{"compound": "Co1 Mg1 Y3", "space_group": "P-1", "method": "r²SCAN", "resistivity times mean free path along worst axis [×10⁻¹⁶ Ω m²]": 46.5}
{"compound": "Hf2 Na2 Pu1 Se6", "space_group": "C2/m", "method": "r2SCAN+rVV10", "largest spin moment within a sphere [μB]": 5.00}
{"compound": "Bi1 Sc2 Se6 Tl3", "space_group": "C2/m", "method": "r2SCAN+rVV10", "nearest neighbours (Sc–Se) [Å]": 2.73, "nearest neighbours (Bi–Se) [Å]": 2.90, "nearest neighbours (Tl–Se) [Å]": 3.17}
{"compound": "Ac4 N2 S1 Se2", "space_group": "C2/m", "method": "r2SCAN+rVV10", "volume [Å³ per atom]": 27}
{"compound": "PbPtTeO6", "space_group": "P-31c", "method": "r²SCAN", "shear modulus [GPa]": 45.8, "Young's modulus [GPa]": 121, "Poisson ratio": 0.32, "density [g/cm³]": 8.02, "hydrostatic bulk modulus [GPa]": 100, "universal anisotropy index": 0.74}
{"compound": "As1 Ba1 Sb1 Zn2", "space_group": "P4/nmm", "method": "r²SCAN", "nearest neighbours (Zn–As) [Å]": 2.64, "nearest neighbours (Zn–Sb) [Å]": 2.76, "nearest neighbours (Ba–Zn) [Å]": 3.36}
{"compound": "Li3Y3TiS8", "space_group": "R-3m", "method": "r²SCAN", "formation energy [eV per atom]": -2.0}
{"compound": "Ca2 Ge2 Pd5 Sn1", "space_group": "P4/mbm", "method": "r²SCAN", "resistivity times mean free path along worst axis [×10⁻¹⁶ Ω m²]": 24.4}
{"compound": "BiSe2", "space_group": "C2/m", "method": "r2SCAN+rVV10", "elastic constant (C11) [GPa]": 51.0, "elastic constant (C12) [GPa]": 4.9, "elastic constant (C13) [GPa]": 15.6, "elastic constant (C22) [GPa]": 69.3, "elastic constant (C23) [GPa]": 21.1, "elastic constant (C33) [GPa]": 59.7}
{"compound": "Ag2BeSnS4", "space_group": "I-4", "method": "r²SCAN", "hole mass (in the ab plane) [m_e]": 1.4, "hole mass (along c) [m_e]": 1.3}
{"compound": "C11H16N4O2S", "space_group": "P-1", "method": "r2SCAN+rVV10", "distance to the next valence band [eV]": 0.15}
{"compound": "C3H10CaCl2N2O4", "space_group": "P-1", "method": "r2SCAN+rVV10", "volume [Å³ per atom]": 11, "lab value": "volume 11.55 Å³/atom (293 K, diffraction)"}